Computed values

Task: estimate the DFT (PBEsol) result for the PdAu4Ag3(100) surface (#139) (6.1 Å film).
Answer: surface energy 1.29 J/m2

Task: estimate the r2SCAN meta-GGA result for the Hf2Ta2C3(11-20) surface (#160) (4.8 Å film).
Answer: density of states within about 0.2 eV of the Fermi level 0.692 states/eV per atom

Measurements on GaS (3-layer polytype, R-3m) find a band gap of 2.55 eV (film, room-temperature photoluminescence).
Task: estimate the r2SCANh result for Zr replacing Ga in gallium(II) sulfide (#166) (1 in 14).
Answer: computed widest gap near the Fermi level 1.123 eV, computed gap between filled and empty levels 0.000 eV, net spin moment of the cell 1 μB and largest spin moment on one atom 0.468 μB

Task: estimate the r2SCAN meta-GGA result for Ge replacing Al (next to 2 Al) in Y3CuAl3 (#2) (1 in 12).
Answer: lattice constant a 4.401 Å, lattice constant b 5.796 Å, lattice constant c 13.57 Å, mean distance from the doped site to its 2 nearest neighbours 2.613 Å and change in volume per atom -1.045 %

Experiment gives Mo0.25W0.75S2 (alloy, P63/mmc) a band gap of 2.27 eV (1 layer, 300 K, scanning tunnelling spectroscopy).
Task: estimate the r2SCAN+D3(BJ) result for W3MoS8 (#6).
Answer: computed smallest direct gap 1.494 eV

Q: What does HISS give for the Ca3Mg4Y2(10-10) surface (#164) (9.5 Å film)?
A: The computed band gap is 0.00 eV.

Q: What does DFT (PBEsol) give for the In3AlN2As2(010) surface (#8) (5.5 Å film)?
A: The surface energy is 0.61 J/m2.

Q: What does HSE06 hybrid DFT give for a (001) film of ScAlN2 (about 8 Å thick ({100} on the underlying cubic axes), with Y for the outermost Sc)?
A: The computed smallest direct gap is 0.259 eV.

Task: estimate the DFT-LDA result for TaNbW2 (P4/mmm) (remark: doubtful: it includes the strain energy of another functional's geometry).
Answer: formation energy -0.05 eV/atom

Task: estimate the WC result for Sb replacing Mg (site 2 of 2) in Mg2ZnS3 (#9) (1 in 12).
Answer: net spin moment of the cell 1 μB and largest spin moment on one atom 0.262 μB

Task: estimate the DFT (PBEsol) result for As substituting for Sb (next to 3 Ga and 1 In) in InGa3PSb3 (P1) (1 in 12).
Answer: density of states within about 0.4 eV of the Fermi level 0.074 states/eV per atom

Q: What does DD-r2SCANH give for a neutral missing Nb atom in Rb3NbSeTe3 (#160) (32-atom cell)?
A: The computed widest gap near the Fermi level is 1.615 eV, the computed gap between filled and empty levels is 1.615 eV, the net spin moment of the cell is 1 μB and the largest spin moment on one atom is 0.172 μB.